DFT results

Within PW91, Ge3Si5 in R3m, rhombohedral is found to have a theoretical largest energy gap near the Fermi level of 0.600 eV and a theoretical E_LUMO − E_HOMO of 0.600 eV.
Measurements on AlH3 (Fd-3m) find a = 9.004 Å (powder neutron and synchrotron X-ray diffraction). Measurements on AlH3 (R-3c) find a density of 1.48 g/cm³. β-aluminum hydride was studied in GGA-PBE, where its a-axis lattice constant equals 9.065 angstrom, its crystal density equals 1.070 g/cm3, its mean NN distance equals 1.723 angstrom and its mean interatomic distance between aluminum and its 6 nearest neighbouring atoms equals 1.723 angstrom.
Pb3SnCs4Br12 in Im-3m, cubic was studied in r²SCAN, where its formation energy from the elements equals -1.56 eV/atom.
Within GGA-PBE, SnCu2Ag in P21/m, monoclinic is found to have a formation energy from the elements of 0.04 eV/atom.
Within HSE06@PBE, CdSnIBr3 in Cm is found to have a theoretical VBM–CBM gap of 2.76 eV.
a (010)-oriented SnSi2CGe2 surface in Imm2, orthorhombic (t_film = 7.8 Å) was studied in GGA-PBE (remark: doubtful: the k-mesh, or the interpolation on it, may be too coarse), where its D(E) averaged from about 0.2 eV below to about 0.2 eV above E_F equals 0.317 states/eV per atom.
Fe substituting for Ni in NiCu in P-6m2 (1 in 18) was studied in GGA-PBE (remark: doubtful), where its D(E) averaged from about 0.4 eV below to about 0.4 eV above E_F equals 0.935 states/eV per atom and its spin polarisation near the Fermi level equals -26.40 %.
Within PBEsol+D3(BJ), a (110) thin film of barium chloride (roughly 10 angstroms thick) is found to have an E_vac − E_VBM of 6.25 eV.
Within r²SCAN, a (110)-oriented In3AsP2 surface in P4mm, tetragonal (t_film = 11.3 Å) is found to have a work function φ of 4.36 eV.
a (11-20)-oriented PbSi2Ge3 surface in P3m1, trigonal (t_film = 4.1 Å) was studied in GGA-PBEsol, where its work function φ equals 4.63 eV.
Within GGA-PBE, a (100)-oriented hafnium titanate surface in I-4m2, tetragonal (t_film = 5.8 Å) is found to have an E_vac − E_VBM of 6.59 eV.
Within r²SCAN, a (001)-oriented rutile tungsten dioxide surface (t_film = 6.7 Å) (remark: doubtful) is found to have a D(E) averaged from about 0.2 eV below to about 0.2 eV above E_F of 0.138 states/eV per atom.